Computed values

Q: What does PBE give for a Pb_{Li} center in LiAgO (P-42m) (1-in-8 replacement)?
A: The calculated largest energy gap near the Fermi level is 0.794 eV and the calculated gap between the highest occupied and lowest unoccupied levels is 0.000 eV.

Task: estimate the PBEsol result for a film with its surfaces parallel to the (110) planes of PtGa (approximately 10 Å thick, with Al on the outermost Ga sites).
Answer: calculated energy gap 0.00 eV

Task: estimate the PBE result for Ti2NbVSi8 (Pmm2).
Answer: electronic density of states near the Fermi level (within about 0.4 eV) 0.442 states/eV per atom

Q: What does PBEsol give for the (0 1 0) face of InAlGa2P4 (Cm) (t_film = 5.9 Å) (remark: doubtful: it includes the strain energy of another functional's geometry)?
A: The specific surface energy is 0.79 J m-2.

Task: estimate the PBE+D3 result for the (0 1 0) face of MgZnO2 (Cmmm) (t_film = 11.8 Å).
Answer: specific surface energy 3.49 J m-2

Task: estimate the rev-vdW-DF2 result for a Te_{I} center in paraelectric antimony sulfide iodide (Pnma) (1-in-8 replacement).
Answer: energy of substitution 1.75 eV

Q: What does r2SCAN give for a neutral Zn_{Mg} center (site 2 of 3) in Mg6ZnO7 (C2/m) (pure-element reservoirs, 42-atom supercell) (remark: doubtful: it includes the strain energy of another functional's geometry)?
A: The formation enthalpy is 2.93 eV.

Q: What does PBEsol give for the (1 0 0) face of Mg3F2Br4 (I4/mmm) (t_film = 11.6 Å)?
A: The electron affinity (EA) is 3.84 eV.

Q: What does r²SCAN+D3(BJ) give for a 2D sheet of WSeTe (P-3m1) (3-layer stack)?
A: The electron effective mass m* is 0.36 m_0.

Task: estimate the HSE06@PBE result for a 2D sheet of HfZr2Se6 (R-3) (2-layer stack).
Answer: calculated energy gap 1.32 eV

Measurements on SiO2 (P42/mnm) find an optical gap of 8.75 eV (single crystal, 290 K, optical absorption threshold).
Q: What does HSE06@PBE give for alpha-cristobalite silicon dioxide (P41212)?
A: The calculated minimum vertical band gap is 7.558 eV.

Q: What does PBE give for the (10-10) face of molybdenum monocarbide (P63/mmc) (t_film = 5.0 Å)?
A: The electronic density of states near the Fermi level (within about 0.2 eV) is 0.768 states/eV per atom.

Q: What does WC give for Si3C (P-4m2)?
A: The electronic density of states near the Fermi level (within about 0.4 eV) is 0.129 states/eV per atom.

Q: What does rev-vdW-DF2 give for a N_{C} center (site 1 of 2) in graphite (carbon) (P63/mmc) (dopant: N, 3.57%) (remark: doubtful)?
A: The total spin moment ms of the cell is 0.118 μ_B and the maximum local spin moment is 0.014 μ_B.

Task: estimate the PBEsol result for HfZr2Si3O12 (P2).
Answer: theoretical density 3.759 g/cm³, nearest-neighbor distance averaged over all atoms 1.715 Å, unit-cell parameter a 5.867 Å, cell length b 5.596 Å, c lattice constant 8.723 Å and lattice angle β of the conventional cell 100.7 degrees

Q: What does PBE give for the (1 0 0) face of Al5N3As2 (I-4m2) (t_film = 7.1 Å)?
A: The specific surface energy is 0.82 J m-2.